Calculated properties

SrSb4 (P2_1/c)
functional: PET-MAD-S 1.6 (machine-learned potential)
Voigt–Reuss–Hill shear modulus: 8.22 GPa
E_VRH: 22.40 GPa
Poisson's ratio from the Hill-averaged bulk and shear moduli: 0.363
polycrystalline longitudinal sound velocity: 2.820 km s⁻¹
transverse acoustic velocity vT in polycrystalline form: 1.307 km s⁻¹
Debye temperature from elastic constants: 128.5 K

CoIn2 (Fm-3m)
functional: r2SCAN
remark: doubtful: a missing or small moment may come from starting with too little spin, or none
compression modulus: 97 GPa

RuNi2Ga (P4/mmm), at the lattice parameters of FeNi2Ga
functional: PBEsol
remark: doubtful
maximum atom-resolved spin moment: 0.001 μ_B

Hf6NO (R-3)
functional: SevenNet-0 (machine-learned potential)
elastic modulus C44: 39.54 GPa
Poisson's ratio from the Hill-averaged bulk and shear moduli: 0.365
polycrystalline longitudinal sound velocity: 3.667 km s⁻¹
transverse acoustic velocity vT in polycrystalline form: 1.688 km s⁻¹
Debye temperature from elastic constants: 217.9 K

KV2Br6 (P-31m), spins ferromagnetic
functional: vdW-DF-cx
mean atomic volume: 30.3 Å³ per atom

AgCu3Au3 (I4mm)
functional: BLYP
remark: doubtful: it includes the strain energy of another functional's geometry
ΔEf: 0.07 eV atom⁻¹

Zr4Pt4SnGeSi2 (Pm), ε_[001] = +2.4%, uniaxial
functional: PBEsol
harmonic mean of the directional hole effective masses: 0.456 m_0
E(ε) − E(0): 6.207 meV atom⁻¹
stress along the uniaxial loading direction (positive for tension): 4.243 GPa

CSe2 (P4_2/mnm), at 4 GPa
functional: r2SCAN0
computed min. direct gap: 3.170 eV

TiRu2Si (Fm-3m), +1% uniaxial strain along [110]
functional: HSE06
computed min. direct gap: 1.161 eV

B2 CsBr, (110) biaxial strain, ε = -1.6%
functional: DD-r2SCANH
computed min. direct gap: 7.149 eV
experiment: unstrained CsBr (Pm-3m): band gap = 7.3 eV

RuIrO4 (Pmn2_1), (001) biaxial strain, ε = +2.4%
functional: SCAN
remark: doubtful: the average over energy may be far from the value at the Fermi level itself, and can even change the other way
electronic DOS in a window of about ±0.4 eV centered on the Fermi energy: 0.458 states/eV per atom

WV2CN2 (Fmmm), at the lattice parameters of CrV2CN2
functional: PBEsol
electronic DOS in a window of about ±0.4 eV centered on the Fermi energy: 0.697 states/eV per atom

BeCd3S2Te2 (R3m)
functional: r2SCAN
compression modulus: 52 GPa

Mg4STe3 (P3m1)
functional: r2SCAN
ΔEf: -1.16 eV atom⁻¹

Ca4Bi3SbO14 (C2/m)
functional: r2SCAN
ΔEf: -2.01 eV atom⁻¹

TiWNiCu (Pm)
functional: LDA
remark: doubtful: it includes the strain energy of another functional's geometry
ΔEf: -0.04 eV atom⁻¹